- zinc-blende ZnSe (F-43m), at 0.5 GPa: Stillinger-Weber (force field) volume 22.6 Å³ per atom [expt.: ZnSe (F-43m) at ambient pressure: volume 22.76 Å³/atom (diffraction)]
- Hf2ZrTi3N6 (C2/m), at 12 GPa: DFT (LDA) volume 9.9 Å³ per atom
- ZrZn (Pnma): DFT (r2SCAN) volume 18.6 Å³ per atom [expt.: ZrZn (Pm-3m): volume 18.56 Å³/atom (diffraction)]
- Nb2Re3 (C2/m): mBEEF volume 15.4 Å³ per atom
- SrPdCl6 (R-3m): DFT-PBEsol volume 26.9 Å³ per atom
- PtZnSi (P4/nmm): DFT-PBEsol volume 16.3 Å³ per atom
- WRu5 (P-62m): DFT-PBEsol volume 13.7 Å³ per atom
- GaAlB3N5 (R3m), +0.75% biaxial strain in the (0001) plane: HSEsol volume 7.8 Å³ per atom
- Pb2AlTaO6 (Fm-3m), -3% biaxial strain in the (001) plane: DFT (LDA) volume 11.3 Å³ per atom
- LaYO2F2 (P4mm): SCAN+rVV10 volume 14.5 Å³ per atom
- In3Al4P4As3 (R3m): DFT (LDA) volume 23.3 Å³ per atom
- Hg2SnGeAs4 (I-4): hybrid DFT (HSE06) volume 26.9 Å³ per atom